Simulation summary

compound	symmetry	case	functional	remark	volume per atom [Å³/atom]	lab value
ordered WS<sub>0.5</sub>Se<sub>1.5</sub>	P3m1, no. 156	-	GFN1-xTB (tight binding)	-	18.3	-
ordered Sn<sub>0.5</sub>Si<sub>0.5</sub>O<sub>2</sub>	C2/m, no. 12	+1% biaxial strain parallel to (100)	MACE-MPA-0 (machine-learned potential)	-	20.9	-
ordered W<sub>0.5</sub>Mo<sub>0.5</sub>Ru<sub>3</sub>	P-6m2, no. 187	-1% strain applied along the [0001] axis	PET-OMAD-S (machine-learned potential)	-	13.7	-
Bi<sub>2</sub>Sr<sub>4</sub>PN	Amm2, no. 38	-	PBE	-	31.3	-
ZrTi<sub>2</sub>S<sub>3</sub>Se<sub>3</sub>	P3m1, no. 156	+3% strain applied along the [1-100] axis	LDA	-	20.0	-
Al<sub>4</sub>TaTi	Amm2, no. 38	-	MACE-MPA-0 (machine-learned potential)	-	15.8	-
AgNi	R-3m, no. 166	-	r²SCAN	-	13.9	-
PbSnPBi	R3m, no. 160	-	PBE+D3(BJ)	-	37.3	-
HgCdSeTe	P3m1, no. 156	-	Stillinger-Weber (force field)	-	30.7	-
beta-Ni<sub>4</sub>Mo	-	+0.5% biaxial strain parallel to (001)	PBE	-	11.7	unstrained Ni4Mo (I4/m): volume 11.66 Å³/atom (diffraction)
Na2Bi2S3Se	Imm2	-	LDA	-	23.1	-
zinc-blende Si<sub>0.5</sub>Ge<sub>0.5</sub>	-	-1.5% biaxial strain parallel to (001)	PBE	-	21.6	-
CuCoCrF6	P42nm	-	PBE+U	-	12.4	-
TiSn2S2Se4	P3m1	-	LDA	-	22.2	-
TiSnS<sub>4</sub>	P3m1, no. 156	-	r²SCAN+D3(BJ)	-	21.3	-
Sn<sub>3</sub>Sb<sub>4</sub>	P6<sub>3</sub>/m, no. 176	-	PBE	-	40.0	-
ordered Hg<sub>0.5</sub>Zn<sub>0.5</sub>S	P3m1, no. 156	-	PBEsol+U	-	22.3	-
rock-salt InAs	-	-0.8% biaxial strain parallel to (111)	SevenNet-l3i5 (machine-learned potential)	-	23.7	unstrained InAs (F-43m): volume 27.79 Å³/atom (diffraction)
layered NiLiO<sub>2</sub>	R-3m, no. 166	-	PBE	-	8.6	-
CsCl-type HgCa	-	-	PBEsol	-	25.8	-
Sn2GePb	Pmm2	-	PET-OMAD-S (machine-learned potential)	-	33.2	-
TiSiO<sub>4</sub>	I4<sub>1</sub>md, no. 109	+1.5% biaxial strain parallel to (100)	rigid-ion Morse (force field)	-	9.6	-
Zn<sub>3</sub>Cd<sub>2</sub>Se<sub>4</sub>Te	Imm2, no. 44	-	PET-OMAD-S+D3(BJ) (machine-learned potential)	-	24.8	-
FePO<sub>4</sub>	Cmcm, no. 63	-	PBEsol	not the ground state	10.8	FePO4 (P3121): volume 13.62 Å³/atom (173 K, diffraction)
AlScYN<sub>3</sub>	I4mm, no. 107	at 3 GPa	PBEsol	-	11.5	-
HfNbCN	P4/mmm	+1% biaxial strain in the (001) plane	SevenNet-0 (machine-learned potential)	-	11.8	-
PbSiC2	P3m1	-	PBEsol	-	14.0	-
Al<sub>2</sub>GaScLu<sub>4</sub>O<sub>12</sub>	R3, no. 146	-1.2% strain applied along the [1-100] axis	PBEsol	-	11.4	-
Zn<sub>2</sub>CdMgO<sub>4</sub>	Amm2, no. 38	-	PBEsol	-	13.5	-
Ti	Fm-3m, no. 225	-	PBEsol	-	16.6	Ti (P63/mmc): volume 17.66 Å³/atom (diffraction)
K2RbScCl6	Fm-3m	-	PBE	-	34.5	-
hexagonal-diamond Ge	P63/mmc	-0.8% biaxial strain in the (10-10) plane	Tersoff (force field)	-	22.3	unstrained Ge (Fd-3m): volume 22.63 Å³/atom (298 K, diffraction)